First-principles data

## VFeSb in P6$_{3}$/mmc, hexagonal, (10-10) surface, 11.3-Å-thick slab
DFT-PBEsol results
remark: doubtful
calculated E$_{g}$: 0.0 eV

## ordered Ba$_{2}$AsCl$_{0.5}$I$_{0.5}$ in P2/m, monoclinic, substitutional S impurity at the Cl site, substitution level 1/4
GAM results
total spin magnetic moment of the cell: 0.999 Bohr magnetons
largest on-site spin moment: 0.181 Bohr magnetons

## alpha-BaCu$_{2}$Se$_{2}$, (001) surface, 10.6-Å-thick slab
DFT-HSE06 results
IP: 3.5 eV

## HfZrTaTe$_{6}$ in Cm, monoclinic
r2SCAN+rVV10 results
DOS near E$_{F}$ (about ±0.4 eV): 0.433 states/eV per atom

## zinc-blende boron phosphide
DFT-r2SCAN results
onset energy of strong light absorption (abs. coeff. 10/μm): 3.715 eV
optical reflectivity at a wavelength of 589 nm: 26.58 %
real part of the complex refractive index at 589 nm: 3.128
extinction coefficient at 589 nm: 0.000
real part of the complex refractive index at 193 nm: 4.248
extinction coefficient at 193 nm: 4.826
lab value: refractive index 3.1 (at 589 nm)

## InGa$_{3}$Al$_{2}$As$_{6}$ in Pm, monoclinic, neutral As vacancy (site 2 of 6), 48-atom supercell, referenced to the pure elements
DFT (LDA) results
remark: doubtful: it includes the strain energy of another functional's geometry
formation energy E$_{f}$: 4.0 eV

## ordered In$_{0.2}$Ga$_{0.8}$N in Imm2, orthorhombic, substitutional As impurity at the N site (next to 2 Ga and 2 In), substitution level 1/15
r2SCAN0 results
calculated largest spacing between adjacent energy levels near the Fermi level: 2.102 eV
calculated energy gap between occupied and unoccupied states: 2.102 eV
lab value: In0.2Ga0.8N (alloy, P63mc): band gap 2.66 eV (film, 45 nm, band-edge photoluminescence peak)

## Sr$_{3}$MgIn in C2/c, monoclinic
TM results
DOS near E$_{F}$ (about ±0.4 eV): 0.753 states/eV per atom

## Sr$_{2}$CuGe$_{2}$O$_{7}$ in P-42$_{1}$m, tetragonal, (100) surface, 12.4-Å-thick slab
DFT-HSE06 results
largest on-site spin moment: 0.755 Bohr magnetons

## TiPdIn in P6$_{3}$/mmc, hexagonal, (10-10) surface, 16.0-Å-thick slab
r2SCAN+D3(BJ) results
DOS near E$_{F}$ (about ±0.2 eV): 0.842 states/eV per atom

## In5AlP2As4 in P1, Cd substituting for In (site 1 of 5), 1 in 15
DFT-r2SCAN results
cell length a: 4.199 Å
unit-cell edge length b: 8.438 Å
c-axis lattice parameter: 9.454 Å
mean dopant-site bond length (CN = 4): 2.601 Å
change in average atomic volume: -0.139 %

## Pb$_{6}$S$_{2}$TeSe$_{3}$ in C2, monoclinic
DFT-r2SCAN results
E$_{mix}$ (ref. Pb$_{3}$SSe$_{2}$ and Pb$_{3}$STe$_{2}$, both C2/m): 6.340 meV/atom

## Pd$_{5}$Ag$_{2}$Bi in C2/m, monoclinic, neutral Ag vacancy, calculated in a cell of 32 atoms
DFT-r2SCAN results
mean radial shift ⟨Δr⟩ of the defect's first neighbours (negative if inward): -0.034 Å
greatest distance moved by any host atom: 0.045 Å

## SrAgBiSe3 in P21/m, (010) surface, 6.3 Å film
PET-MAD-S 1.6 (machine-learned potential) results
E$_{surf}$: 0.6 J m⁻²

## KTe$_{3}$O$_{6}$F in R-3, rhombohedral, neutral F vacancy, calculated in a cell of 44 atoms
DFT-r2SCAN results
total spin magnetic moment of the cell: 1 Bohr magnetons
largest on-site spin moment: 0.033 Bohr magnetons

## Sr3GeO5 in I4/mcm, In substituting for Ge, 1 in 4
vdW-DF-C09 results
remark: doubtful: it includes the strain energy of another functional's geometry
substitution energy: 3.3 eV